Computed values

triclinic C18H12N2Se2 (P-1) by r2SCAN+D3(BJ) (remark: doubtful: it relaxed to a cell whose proportions differ from the given one's by over 8%) -> volume 10.7 Å³/atom
monoclinic ordered Sn1.5Si1.5N4 (Pm) by HSE06 hybrid DFT -> volume 13.2 Å³/atom
Pd5Ag2S (I4mm) by DFT (PBEsol) -> volume 15.4 Å³/atom
orthorhombic LaYScGaC (Pmmm), under biaxial strain of -1.6% in the (001) plane by r2SCAN meta-GGA -> volume 22.4 Å³/atom
Nb2Ti2BiSb (I4mm) by r2SCAN-L -> volume 20.9 Å³/atom
H4MnAs3NS6 (R3), +2.25% biaxial strain in the (0001) plane by PET-OMat-S (machine-learned potential) -> volume 19.1 Å³/atom; vs experimental value: unstrained H4MnAs3NS6 (R3): volume 17.63 Å³/atom (93 K, diffraction)
Hf3NbCN2 (Imm2), +1% uniaxial strain along [001] by DFT (PBEsol) -> volume 13.0 Å³/atom
TiRuAl3 (P3m1) by DFT-LDA -> volume 16.4 Å³/atom
tetragonal Mg3CdN2O (P4/mmm) by DFT (PBEsol) -> volume 11.8 Å³/atom
Ru2NiAl3 (P4/mmm) by r2SCAN meta-GGA -> volume 12.8 Å³/atom
trigonal CaMg5As4 (P-3m1), under biaxial strain of +2% in the (0001) plane by DFT (PBEsol) -> volume 22.6 Å³/atom
BaVNiP2 (I-4m2), +1% biaxial strain in the (001) plane by MACE-MPA-0 (machine-learned potential) -> volume 19.8 Å³/atom
tetragonal AuBSe2 (I-42d) by PBEsol+D3(BJ) -> volume 18.1 Å³/atom
orthorhombic PbAg2GeO4 (I222), under an applied pressure of 4 GPa by HSE06 hybrid DFT -> volume 14.3 Å³/atom
CuSnBi (R-3m) by r2SCAN meta-GGA -> volume 24.5 Å³/atom
Ba3SiS4O (R3m), at 2 GPa by PET-OMAD-S (machine-learned potential) -> volume 26.0 Å³/atom